Calculated properties

crystal, symmetry, case, functional, remark, formation energy [eV/atom], experimental value
YPd2Au8, C2/m, -, PET-OMAD-S (machine-learned potential), -, -0.31, -
BiCsN, "C2/m, #12", -, r2SCAN, -, -0.32, -
InHgTlCl6, "P312, #149", -, SOGGA11, doubtful: it relaxed to a cell whose proportions differ from the given one's by over 8%, -0.94, -
Cu3CdTi8, "C2/m, #12", -, PBEsol, -, -0.07, -
Bi2SSeI2, Pm, "sheet, 1 layer", rVV10, -, -0.53, -
Rh5HfY4, "P4/mmm, #123", -, MACE-MPA-0 (machine-learned potential), -, -0.86, -
RbMgMnCl6, C2, -, PBEsol, -, -1.55, -
SnPb2Se3, "C2/m, #12", -, WC, doubtful: it includes the strain energy of another functional's geometry, -0.57, -
Ag2HfS2Te, C2/m, -, PET-OMAD-S (machine-learned potential), -, -0.65, -
Bi2La8AsP3Te2, "C2/m, #12", -, PET-OMAD-S (machine-learned potential), -, -1.33, -
HgTl2Se2, "Pbam, #55", -, HSE06, -, -0.34, -
LaRuNiAs2, P4/nmm, -, HSE06, doubtful: it includes the strain energy of another functional's geometry, -1.00, -
Ni5CoNb5Ti, "Imm2, #44", -, BEEF-vdW, doubtful: it includes the strain energy of another functional's geometry, -0.17, -
InCuRhNb, "F-43m, #216", -, PBEsol, -, -0.22, -
Ni7Fe5Mn2, "P4/mmm, #123", -, AM05, doubtful: it includes the strain energy of another functional's geometry, -0.02, -
CuSc2C2, "C2/m, #12", -, MACE-MPA-0 (machine-learned potential), -, -0.21, -
AgPt2Mg4, "R-3m, #166", -, TM, doubtful: it includes the strain energy of another functional's geometry, -0.48, -
Ba4CuAu2, C2/m, -, r²SCAN+SOC, doubtful: it includes the strain energy of another functional's geometry, -0.43, -
Cu2HgGeS3Se, Cm, -, r2SCAN, -, -0.37, -
Al6PtPd7La2, "Pm, #6", -, WC, doubtful: it includes the strain energy of another functional's geometry, -0.89, -
Pd4SnPb, Pmn21, -, PET-MAD-S 1.6 (machine-learned potential), -, -0.40, -
CoTeBr, "C2/m, #12", "2D sheet, 1 layer", r2SCAN, doubtful: it includes the strain energy of another functional's geometry, -0.36, -
PdRhLa4, "P4/mcc, #124", -, r2SCAN, -, -0.52, -
Cu6LuO8, "Fm-3m, #225", -, PBEsol, -, -1.10, -
Mn2CoS6, C2/m, -, r²SCAN+rVV10, -, -0.72, -
CuAgBaSb2, "P4/nmm, #129", -, HSE06, doubtful: it includes the strain energy of another functional's geometry, -0.60, -
Ag4Al3, C2/m, -, r2SCAN, -, -0.03, -
auricupride (Cu3Au), -, -, WC, doubtful: it includes the strain energy of another functional's geometry, -0.04, formation enthalpy = -29 kJ/mol (320 K)
SnInTi4C2, "P-6m2, #187", -, SG4, doubtful: it includes the strain energy of another functional's geometry, -0.80, -
Zn2Au2YSr, "P-3m1, #164", -, HSE06, doubtful: it includes the strain energy of another functional's geometry, -0.63, -
InGaAl6As6BiSb, "Cm, #8", -, PBEsol, -, -0.23, -
Y2GeCl2, "R-3m, #166", "2D sheet, 1 layer", rVV10, -, -1.71, -